## FeAl2F9 (P-3m1), +1% isotropic strain within the (0001) plane
GGA-PBE results
unit-cell parameter a: 5.342 angstrom
cell parameter along the c axis: 6.438 angstrom
calculated density: 2.930 g/cm^3
mean NN distance: 1.847 angstrom
shortest Fe–neighbor distance in the first coordination shell: 1.958 angstrom
largest Fe–ligand distance in the first coordination shell: 1.958 angstrom

## HgZn3S2Se2 (P3m1)
r2SCAN+D3(BJ) results
c33: 129.0 GPa
c44: 21.96 GPa
ν_VRH: 0.332
speed of sound (longitudinal, polycrystalline): 4.220 km s⁻¹
S-wave velocity of the polycrystalline material: 2.119 km s⁻¹
elastic Debye temperature θD: 251.4 K

## Mn6AgNi (P4/mmm)
MACE-MPA-0 (machine-learned potential) results
volume: 13 Å3/atom

## NbMo3C2N2 (Pmm2)
PET-MAD-S 1.6 (machine-learned potential) results
bulk modulus K: 270 GPa

## Ba2LaRuO6 (P-1), ε_[100] = -1%, uniaxial
WC results
remark: doubtful: the gap is so narrow that the bands may be crossed or inverted
calculated energy band gap: 0.1 eV

## TaNbAs2 (R-3m)
WC results
remark: doubtful: it includes the strain energy of another functional's geometry
formation energy per atom: -0.1 eV per atom

## GeSiP2O (Cc)
GGA-PBEsol results
formation energy per atom: -0.6 eV per atom

## NbNiSi4 (F222)
DFT-LDA results
electronic density of states near the Fermi level (within about 0.2 eV): 0.706 states/eV per atom

## Ni2WO6 (P42/mnm)
r²SCAN results
calculated gap between occupied and unoccupied bands at the sampled k-points (may overestimate the band gap, reported as 0 below 0.1 eV): 0.00 eV

## AlBN2 (R3m), -1% isotropic strain within the (0001) plane
PBE0@PBE results
calculated direct gap Eg,dir: 5.986 eV

## Sc2Ni12P7 (P-6)
GGA-PBE results
formation energy per atom: -0.8 eV per atom

## WMo3S8 (P-6m2)
GFN1-xTB (tight binding) results
remark: doubtful: it relaxed to a cell whose proportions differ from the given one's by over 8%
harmonic mean of the directional hole effective masses: 0.862 m_e

## Ba3Ti2O7 (Fmm2)
AM05 results
remark: doubtful
harmonic mean of the directional hole effective masses: 1.361 m_e

## LaAs3O8 (Cm)
GGA-PBEsol results
remark: doubtful
harmonic mean of the directional hole effective masses: 3.487 m_e

## A15 Mo3Al (Pm-3n)
r²SCAN results
electronic density of states near the Fermi level (within about 0.2 eV): 0.432 states/eV per atom

## Na2TaNbO6 (R-3), ε_[0001] = -2%, uniaxial
DFT-LDA results
calculated energy band gap: 2.3 eV

## cubic boron nitride, ε_[111] = +3%, uniaxial
CHGNet 0.3.0 (machine-learned potential) results
energy difference ΔE with respect to the unstrained lattice: 9.585 meV per atom
uniaxial stress (+ tensile, − compressive): 17.52 GPa

## TiMnGa2 (Cmmm), +1.5% biaxial strain in the (001) plane
DFT-LDA results
electronic density of states near the Fermi level (within about 0.2 eV): 0.720 states/eV per atom
spin polarization near EF: 8.14 %
maximum local spin moment: 2.311 Bohr magnetons

## NbW4 (Fmmm), ε_[010] = -2%, uniaxial
PET-OMat-S (machine-learned potential) results
energy difference ΔE with respect to the unstrained lattice: 6.219 meV per atom
uniaxial stress (+ tensile, − compressive): -6.088 GPa

## InGaP2 (P3m1)
HSE results
calculated energy band gap: 1.5 eV
experimental value: InGaP2 (phase not stated): band gap 1.86 eV (lattice-matched to GaAs; varies with ordering)

## BaSi (barium monosilicide) (Cmcm), under 0.5 GPa pressure
r²SCAN results
volume: 31 Å3/atom
experimental value: BaSi (Cmcm) at ambient pressure: volume 30.97 Å³/atom (diffraction)

## beta-silicon nitride
PBE0 results
calculated energy band gap: 6.4 eV
experimental value: Si3N4 (amorphous): band gap 5.0 eV (stoichiometric)

## CuPt-ordered GaAlAs2 (R3m), ε_[1-100] = +3%, uniaxial
SCAN results
energy difference ΔE with respect to the unstrained lattice: 7.136 meV per atom
uniaxial stress (+ tensile, − compressive): 3.371 GPa

## Ba2CaReO6 (Fm-3m), under 3 GPa pressure
GGA-PBEsol results
volume: 14 Å3/atom
experimental value: Ba2CaReO6 (Fm-3m) at ambient pressure: volume 14.66 Å³/atom (diffraction)